First-principles data

MnSnS2 [Pmn21]; r²SCAN+rVV10; computed minimum vertical gap between the valence and conduction bands 0.72 eV
Zn2In2S5 [P21/c], no spin; r²SCAN+rVV10; computed minimum vertical gap between the valence and conduction bands 2.11 eV [measured: Zn2In2S5 (IIIa, R3m): band gap = 2.62 eV (300 K, direct, E perpendicular to c, reflection)]
CuBe2GaS4 [I-4]; HSE06 hybrid DFT; computed minimum vertical gap between the valence and conduction bands 3.38 eV
CoSnF4 [P21/c]; r²SCAN+U+rVV10; computed minimum vertical gap between the valence and conduction bands 3.24 eV
MgHf2O5 [Cmcm]; HSE06 hybrid DFT; computed minimum vertical gap between the valence and conduction bands 6.45 eV; computed energy gap including spin-orbit interaction 6.44 eV
ZrOS [Pnma]; HSE06 hybrid DFT; computed minimum vertical gap between the valence and conduction bands 2.75 eV
Ta3N5 [C2/m], no spin; r2SCAN meta-GGA; computed minimum vertical gap between the valence and conduction bands 2.19 eV
Ca4RuO6 [R-3c]; HSE06 hybrid DFT; computed minimum vertical gap between the valence and conduction bands 1.94 eV
Cu2BeO3 [Cmc21]; r²SCAN+U; computed minimum vertical gap between the valence and conduction bands 1.79 eV
Fe3O3(OH)3·H2O [P212121]; r²SCAN+U+rVV10; computed minimum vertical gap between the valence and conduction bands 2.25 eV
CsLiCl2 [P4/nmm]; PBE0; computed minimum vertical gap between the valence and conduction bands 7.36 eV; volumetric mass density 3.02 g cm⁻³; energy relative to competing phases 13 meV per atom
MgAlNbWN4 [P3m1]; HSE06 hybrid DFT; computed minimum vertical gap between the valence and conduction bands 1.07 eV
LaSc(BH4)6 [R32]; r²SCANh; computed minimum vertical gap between the valence and conduction bands 5.11 eV; volumetric mass density 1.35 g cm⁻³; energy relative to competing phases 3 meV per atom
SiSe3 [P21/c]; r²SCAN+rVV10; computed minimum vertical gap between the valence and conduction bands 1.71 eV
Co2Mn3SiO10(OH)2 [P2/m]; HSE06 hybrid DFT; computed minimum vertical gap between the valence and conduction bands 1.90 eV
LaNbO3 [Pnma]; r2SCAN meta-GGA; computed minimum vertical gap between the valence and conduction bands 0.54 eV
BN [P63/mmc]; HSE06 hybrid DFT; computed minimum vertical gap between the valence and conduction bands 6.08 eV [measured: BN (hexagonal (h-BN), P63/mmc): smallest direct gap = 6.45 eV (film, doped, 300 K, photocurrent excitation spectroscopy)]
SnSb2Se3S [R3m]; r²SCAN+rVV10; computed minimum vertical gap between the valence and conduction bands 0.14 eV
La2PtO5 [C2/m]; r2SCAN meta-GGA; computed minimum vertical gap between the valence and conduction bands 2.37 eV
MgMn3O4 [P-43m]; HSE06 hybrid DFT; computed minimum vertical gap between the valence and conduction bands 2.33 eV
NaSrOsTcO6 [R3]; HSE06 hybrid DFT; computed minimum vertical gap between the valence and conduction bands 2.08 eV
SnSiO4 [P2]; r²SCAN+rVV10; computed minimum vertical gap between the valence and conduction bands 1.78 eV
AlGe2N3 [Pmn21]; r2SCAN meta-GGA; computed minimum vertical gap between the valence and conduction bands 3.00 eV
SnB6Se8 [P-3m1]; r²SCAN+rVV10; computed minimum vertical gap between the valence and conduction bands 1.34 eV